Crystal	Space group	Functional	Result	expt.
Ba2Fe2O5	P21	DFT (r2SCAN)	largest atomic moment 3.43 μB; magnetisation 0.00 T; lead of parallel spins over the best other order -336 meV per magnetic atom	BaFeO2.5 (monoclinic vacancy-ordered perovskite, P21/c): ordered moment = 4.2 μB (for Fe, 300 K, neutron powder diffraction)
F3 K1 Pd1	Pnma	DFT (r2SCAN)	volume 15.3 Å³ per atom	-
B5 O10 V2	P321	DFT-PBE	magnetic moment 0.29 μB per atom	-
Ag3 Cs1 S2	C2/m	a fit to the RPA's screening (on r2SCAN's bands)	inverse range of the screening 1.28 Å⁻¹	-